DFT results

| Compound | Symmetry | Case | Method | Remark | Result | experiment |
|---|---|---|---|---|---|---|
| Sn3SiO8 | Immm | - | r²SCAN+SOC | - | calculated maximum gap around the Fermi energy 2.301 eV; calculated HOMO-LUMO gap 2.301 eV | - |
| Cd3Zn4SSe6 | Cm | In atom occupying a Cd lattice site (site 1 of 3), 16.7% In | r²SCAN+D4 | - | calculated maximum gap around the Fermi energy 1.148 eV; calculated HOMO-LUMO gap 0.000 eV | - |
| Cs2AgCl3 | Pnma | - | HSE06 hybrid DFT | - | calculated maximum gap around the Fermi energy 4.459 eV; calculated HOMO-LUMO gap 4.459 eV | - |
| Cs2K2ZnSb2 | R-3m | - | sX-LDA | - | calculated maximum gap around the Fermi energy 1.032 eV; calculated HOMO-LUMO gap 1.032 eV | - |
| GeSe2 | I-42d | I substituting for Se, 1 in 32 | DD-r²SCANH | - | calculated maximum gap around the Fermi energy 1.349 eV; calculated HOMO-LUMO gap 1.140 eV; total spin magnetic moment of the cell 1 μB; largest local magnetic moment (spin contribution) 0.127 μB | undoped GeSe2 (amorphous): optical gap 2.2 eV (optical absorption) |
| GaAl2P2As | Cm | neutral P vacancy (next to 3 Al and 1 Ga), 36-atom cell | HSE06 hybrid DFT | - | calculated maximum gap around the Fermi energy 1.635 eV; calculated HOMO-LUMO gap 0.000 eV | - |
| ScInSe2 | R-3m | neutral Sc vacancy, 28-atom cell | WC | - | calculated maximum gap around the Fermi energy 0.267 eV; calculated HOMO-LUMO gap 0.000 eV | - |
| hexagonal LiO | P63/mmc | - | SCAN | - | calculated maximum gap around the Fermi energy 2.987 eV; calculated HOMO-LUMO gap 2.987 eV | optical gap 3.0 eV (powder, 295 K, UV/Vis diffuse reflectance) |
| BaSrAl4O8 | Imm2 | neutral H in an interstitial position, 28-atom cell | RS-DDH | - | calculated maximum gap around the Fermi energy 4.780 eV; calculated HOMO-LUMO gap 2.120 eV; total spin magnetic moment of the cell 1 μB; largest local magnetic moment (spin contribution) 0.111 μB | - |
| Bi2Ge3O9 | P63/m | S atom occupying an O lattice site (next to 1 Ge), 1 in 18 | HISS | - | calculated maximum gap around the Fermi energy 4.822 eV; calculated HOMO-LUMO gap 4.822 eV | - |
| BaCu2S2 | I4/mmm | Sr substituting for Ba, 1 in 5 | DFT (PBEsol) | doubtful | calculated maximum gap around the Fermi energy 0.495 eV | undoped BaCu2S2 (phase not stated): band gap 2.3 eV |
| MgCd5S6 | R3 | Zn atom occupying a Cd lattice site (site 3 of 3), 1 in 20 | HISS | - | calculated maximum gap around the Fermi energy 3.073 eV; calculated HOMO-LUMO gap 3.073 eV | - |
| InAlPAs | I212121 | Ge atom occupying an Al lattice site, 1 in 8 | HSE06 hybrid DFT | - | calculated maximum gap around the Fermi energy 1.443 eV; calculated HOMO-LUMO gap 0.000 eV | - |
| stannite Cu2ZnSnS4 | - | - | GW (G0W0@r²SCAN) | - | calculated maximum gap around the Fermi energy 0.537 eV; calculated HOMO-LUMO gap 0.537 eV | - |
| SrTiF6 | Fm-3m | In atom occupying a Ti lattice site, 1 in 4 | r2SCAN meta-GGA | - | calculated maximum gap around the Fermi energy 5.191 eV; calculated HOMO-LUMO gap 0.000 eV | - |
| RuTlF6 | R-3 | - | RS-DDH | - | calculated maximum gap around the Fermi energy 4.053 eV; calculated HOMO-LUMO gap 4.053 eV; largest local magnetic moment (spin contribution) 1.935 μB | - |
| α-Ga2O3 | R-3c | - | EV93 | - | calculated maximum gap around the Fermi energy 3.199 eV; calculated HOMO-LUMO gap 3.199 eV | band gap 5.1 eV (α, corundum) |
| Cs3MoO3F3 | R3 | Ta atom occupying a Mo lattice site, 1 in 4 | HISS | - | calculated maximum gap around the Fermi energy 3.723 eV; calculated HOMO-LUMO gap 1.956 eV; total spin magnetic moment of the cell 1 μB; largest local magnetic moment (spin contribution) 0.365 μB | - |
| Li3H3N2 | Pm | S substituting for N (4-fold site), 1 in 8 | mBJ | doubtful | calculated maximum gap around the Fermi energy 2.238 eV | - |
| Hf4S3Se5 | Pm | neutral Se vacancy (site 2 of 5), 24-atom cell | HSEsol | doubtful: the moment doesn't fit the electron count, so bands are partly filled on this k-mesh | calculated maximum gap around the Fermi energy 0.423 eV; calculated HOMO-LUMO gap 0.000 eV; total spin magnetic moment of the cell 1.5 μB; largest local magnetic moment (spin contribution) 0.208 μB | - |
| Al6P3As2Sb | Cm | neutral As antisite on the P site (site 2 of 3), 72-atom cell | HSE06 hybrid DFT | - | calculated maximum gap around the Fermi energy 1.458 eV; calculated HOMO-LUMO gap 1.458 eV | - |
| zinc-blende ZnS | F-43m | - | DD-r²SCANH | - | calculated maximum gap around the Fermi energy 3.853 eV; calculated HOMO-LUMO gap 3.853 eV | band gap 3.66 eV (β) |
| SiS | - | neutral S vacancy in a sheet, 48-atom cell | DFT-LDA | - | calculated maximum gap around the Fermi energy 0.220 eV; calculated HOMO-LUMO gap 0.220 eV | - |
| W2SSeTe2 | P3m1 | - | HSE06 hybrid DFT | - | calculated maximum gap around the Fermi energy 0.940 eV; calculated HOMO-LUMO gap 0.940 eV | - |